Simulation summary

We ran r²SCAN on As2CaPd2 (I4/mmm) and found that its atomic volume is 19.0 Å^3/atom.

When Si substituting for As in LaRhAs (I41md) (10% Si) is calculated with r²SCAN, the DOS within ~0.4 eV of EF is 0.548 states/eV per atom.

We ran PET-OMAD-S (machine-learned potential) on ReSb4 (P-1) and found that its lowest optical phonon frequency at Γ (imaginary shown as negative) is 47.71 cm-1.

We ran LDA on the point defect B_Ru (q = 0) in orthorhombic ruthenium diboride (supercell of 24 atoms, under ruthenium-rich conditions) (remark: doubtful: it includes the strain energy of another functional's geometry) and found that its energy of formation is 4.85 eV.

We ran PBEsol on the nickel monoaluminide (110) surface (P213) (9.8-Å-thick slab) (remark: doubtful: it includes the strain energy of another functional's geometry) and found that its γ_surf is 2.51 J/m².

When Se substituting for Cl in SiPCl (P1) (1 in 10) is calculated with PBE+D3(BJ), the substitution energy E_sub is 0.88 eV.

When P substituting for O (next to 2 Ti) in Y3TiO6 (P-62m) (16.7% P) is calculated with r²SCAN, the cell parameter a is 6.949 Å, the length of lattice vector c is 4.535 Å, the average nearest-neighbor distance at the 2-coordinate dopant site is 2.268 Å and the lattice volume change on a per-atom basis is 10.82 %.

We ran PBE on a (010) film of CaZrSi2 (about 8 Å thick (on the ordered crystal's own axes), with Ba for the outermost Ca) (remark: doubtful) and found that its DOS(EF) is 0.715 states/eV per atom.

We ran RPBE on the (11-20) surface of In3AlP4 (P3m1) (10.2 Å film) (remark: doubtful: it includes the strain energy of another functional's geometry) and found that its γ_surf is 0.47 J/m².

We ran r²SCAN on the point defect Te_P in GaInP2 (C2/m) (1/18 substitution) (remark: doubtful: it includes the strain energy of another functional's geometry) and found that its substitution energy E_sub is -0.18 eV.

We ran HSE06@PBE on the C2HfSi (11-20) surface (P63mc) (8.3-Å-thick slab) and found that its E_vac − E_VBM is 4.24 eV.

When the point defect Ta_Sn in HfO4Sn (P-4m2) (1/4 substitution) is calculated with r²SCAN (remark: doubtful), the total spin moment per cell is 0.003 μB and the max. atomic spin moment ms is 0.003 μB.

When a (001)-oriented film of Ag2Sc (roughly 14 Å in thickness, outermost Ag sites occupied by Au) is calculated with PBEsol, the DOS within ~0.2 eV of EF is 0.710 states/eV per atom.

We ran PBEsol on the point defect V_B (q = 0) in AlBN2 (Pm) (32-atom simulation cell) and found that its average outward movement of the atoms coordinating the defect site is 0.362 Å and its largest displacement of a host atom is 1.130 Å.

We ran PBEsol on wurtzite magnesium sulfide (P63mc) and found that its atomic volume is 22.5 Å^3/atom. Experiment gives MgS (Fm-3m) a volume of 17.61 Å³/atom (diffraction).

When GaIn3P3Sb (R3m) is calculated with PBE, the atomic volume is 27.3 Å^3/atom.

When the (001) surface of TiGeSi (C2/c) (6.5 Å film) is calculated with PBE, the electron work function is 3.94 eV.

We ran PBE on the HfO4Zr (100) surface (I-4m2) (4.0-Å-thick slab) and found that its avg. NN distance rNN is 2.007 Å, its distance between the top and bottom atomic planes of the slab is 3.845 Å and its shortest interatomic distance is 1.946 Å.

We ran PBE on Al4As2GaP3 (Imm2) and found that its hole effective mass mh* harmonically averaged over directions is 0.398 m0, its isotropic shear modulus μ (Hill approximation) is 44.56 GPa, its polycrystalline Young's modulus (Hill) is 111.6 GPa, its VRH Poisson's ratio is 0.252 and its Vickers hardness HV from an empirical formula is 6.728 GPa.

We ran PET-OMat-S (machine-learned potential) on A15 BiNb3 and found that its isotropic shear modulus μ (Hill approximation) is 37.45 GPa, its polycrystalline Young's modulus (Hill) is 103.4 GPa, its elastic stiffness coefficient c11 is 215.6 GPa, its elastic stiffness coefficient c12 is 108.8 GPa, its elastic stiffness coefficient c44 is 29.44 GPa and its VRH Poisson's ratio is 0.381.

When the point defect V_Pt (q = 0) in Cu4Pt (Immm) (35-atom simulation cell) is calculated with LDA, the DOS within ~0.4 eV of EF is 0.350 states/eV per atom.

When a 2D form of HfS4Zr is calculated with TPSS, the electron affinity (EA) is 5.25 eV.

When the Co2GeSi (100) surface (C2/m) (17.3-Å-thick slab) is calculated with PBE, the DOS within ~0.2 eV of EF is 0.620 states/eV per atom.

When the AlGa4Sb5 (11-20) surface (R3m) (4.4-Å-thick slab) is calculated with PBE, the E_vac − E_VBM is 4.88 eV.

We ran r²SCAN on S3Sr2 (I41md) and found that its enthalpy of formation is -1.87 eV atom⁻¹.

We ran PBEsol on the point defect V_Zr (q = 0) in D023 zirconium trialuminide (I4/mmm) (32-atom simulation cell) and found that its average outward movement of the atoms coordinating the defect site is -0.053 Å and its largest displacement of a host atom is 0.130 Å.

We ran RPBE on TaTi (Cmmm) and found that its DOS within ~0.2 eV of EF is 1.701 states/eV per atom and its Fermi-surface average of vF is 3.657 10⁵ m/s.

When the point defect V_Ta (q = 0) in NbO5Ta (Pmc21) (28-atom simulation cell, with respect to the elemental phases) is calculated with MS2 (remark: doubtful: it includes the strain energy of another functional's geometry), the energy of formation is 17.35 eV.

We ran optB88-vdW on the iridium ditelluride (001) surface (C2/m) (9.0-Å-thick slab) and found that its γ_surf is 0.96 J/m².

We ran TPSS on AlInN6Sc4 (Cm) and found that its calculated E_gap is 0.81 eV.

When the (11-20) surface of InGaAsSb (R3m) (8.6 Å film) is calculated with PBEsol, the E_vac − E_VBM is 4.76 eV.

We ran PBEsol on Cd4ZnS2Se3 (Imm2) and found that its atomic volume is 25.3 Å^3/atom.